r²SCAN+rVV10 run on TlBS3 (space group No. 14) finished: density ρ = 4.90 g/cc, ΔE vs. competing phases = 3 meV per atom, cohesive energy (E_coh) = 4.03 eV per atom
r²SCAN+U run on monoclinic TiO (space group C2/m) finished: density ρ = 4.77 g/cc, ΔE vs. competing phases = 19 meV per atom [expt.: density 4.93 g/cm³ (α, monoclinic, theoretical density)]
r²SCAN+U run on NiFe2F6 (space group No. 1) finished: computed smallest direct gap = 3.02 eV
r2SCAN meta-GGA run on cubic Laves phase LuCo2, (111) face, alt. termination finished: γ_surf = 1.8 J/m2
r2SCAN meta-GGA run on Sr2CaAg2 (space group No. 127) finished: density ρ = 4.36 g/cc, cohesive energy (E_coh) = 2.53 eV per atom, electronic density of states at the Fermi level N(EF) = 0.745 per eV per atom
r2SCAN meta-GGA run on Sr5CdPb3 (space group No. 193) finished: net magnetic moment μ = 0.1 Bohr magnetons per atom
HSE06 hybrid DFT run on TlBa2NbO6 (space group No. 12) finished: E_form = -2.4 eV per atom
r²SCAN+rVV10 run on Bi2CuO4 (space group P4/ncc) finished: density ρ = 8.79 g/cc, ΔE vs. competing phases = -25 meV per atom, cohesive energy (E_coh) = 4.16 eV per atom [expt.: density 8.5 g/cm³ (kusachiite)]
r2SCAN meta-GGA run on CuCr4VS8 (space group No. 8) finished: computed VBM–CBM gap = 0.6 eV
r2SCAN meta-GGA run on LiBiTc2O6 (space group No. 148) finished: mean atomic volume = 12 Å3/atom
PBE with spin-orbit coupling in second variation run on Fe3Rh (space group No. 123) finished: magnetocrystalline anisotropy constant K (PBE) = 0.77 MJ/m³, magnetocrystalline anisotropy energy per magnetic atom (PBE) = 0.061 meV, μ_orb(PBE) of the highest-moment atom = 0.065 μ_B
r²SCAN+rVV10 run on Rb2HgCl4 (space group No. 40) finished: net magnetic moment μ = 0.0 Bohr magnetons per atom
r2SCAN meta-GGA run on Ca4Ga6O13 (space group No. 217) finished: mean atomic volume = 16 Å3/atom
r2SCAN meta-GGA run on SrRuVO5 (space group No. 15) finished: net magnetic moment μ = 0.1 Bohr magnetons per atom
r2SCAN meta-GGA run on Na6CdSn2 (space group P-62m) finished: E_form = -0.1 eV per atom
r2SCAN meta-GGA run on ReNi2Os (space group No. 63) finished: compression modulus = 320 GPa
r2SCAN meta-GGA run on BaLaMgScTe5 (space group No. 36) finished: computed smallest direct gap = 0.93 eV
a learned potential, on a structure that the potential relaxed and DFT didn't run on lithium peroxide (LiO) (space group No. 14) finished: V_MLIP (MLIP-relaxed geometry, not DFT-relaxed) = 8.53 Å3/atom, formation energy from a machine-learning potential on its own relaxed structure without DFT relaxation = -1.624 eV per atom, ΔE_MLIP vs. competing phases (MLIP-relaxed, not DFT-relaxed) = 20 meV per atom [expt.: Li2O2 (P63/mmc): formation enthalpy -634.1 kJ/mol (298 K, Kubaschewski thermochemical tables); LiO (P63/mmc): volume 8.47 Å³/atom (diffraction)]
r²SCAN+rVV10 run on RbMnFeSe3 (space group Ama2) finished: E_form = -0.9 eV per atom
r2SCAN meta-GGA run on BaAlSi5O2N7 (space group No. 1) finished: net magnetic moment μ = 0.0 Bohr magnetons per atom
r2SCAN meta-GGA run on AgLaSe (space group No. 129) finished: net magnetic moment μ = 0.0 Bohr magnetons per atom
r2SCAN meta-GGA run on MgMn4CoNi4 (space group No. 83) finished: maximum local moment m_max = 3.57 μ_B, magnetic polarization J = 1.78 T, magnitude of the spin polarization at the Fermi level = 99 %
HSE06 hybrid DFT run on Cs2TlGaF6 (space group No. 146) finished: computed smallest direct gap = 6.83 eV
r2SCAN meta-GGA run on MnNi2Cu (space group No. 123) finished: density ρ = 8.56 g/cc, cohesive energy (E_coh) = 4.24 eV per atom, electronic density of states at the Fermi level N(EF) = 0.717 per eV per atom
HSE06 hybrid DFT run on MoSeBr3 (space group No. 12) finished: computed VBM–CBM gap = 1.2 eV
r2SCAN meta-GGA run on RbBaGdH6 (space group P-62m) finished: net magnetic moment μ = 0.0 Bohr magnetons per atom
r²SCAN+U+rVV10 run on BaMnO2 (space group Pna21) finished: computed smallest direct gap = 2.14 eV
HSEsol run on KLiCd3S4 (space group No. 160) finished: net magnetic moment μ = 0.0 Bohr magnetons per atom
r2SCAN meta-GGA run on Cu3ScS3 (space group No. 162) finished: density ρ = 4.87 g/cc, cohesive energy (E_coh) = 4.44 eV per atom
r²SCANh run on MgTlBi (space group Pnma) finished: net magnetic moment μ = 0.0 Bohr magnetons per atom
r²SCAN+rVV10 run on GdZnI5 (space group C2/m) finished: mean atomic volume = 40 Å3/atom
r²SCAN fit to orders run on Rb3Mn4CuP4 (space group No. 139), transition: Néel finished: Curie–Weiss temperature ΘCW from exchange parameters fitted to magnetic orderings = -2364 K, magnon bandwidth W from a fit to the energies of magnetic configurations = 155 meV, spin-wave velocity (total-energy mapping) = 44.6 km s⁻¹